Calculated properties

We ran r2SCAN+U+rVV10 on NaMoCl6 in P-1 and found that its V/N is 24.6 Å³ per atom.
When MnW2O4 in I4_1/amd is calculated with r2SCAN+U, the V/N is 12.5 Å³ per atom.
When Sr2FeSbO6 in C2/m is calculated with r2SCAN+U, the V/N is 12.5 Å³ per atom.
When CsCoCl3 (cesium cobalt trichloride) in P6_3/mmc is calculated with r2SCAN+rVV10, the V/N is 26.1 Å³ per atom. Measurements on it find a volume of 27.09 Å³/atom (diffraction).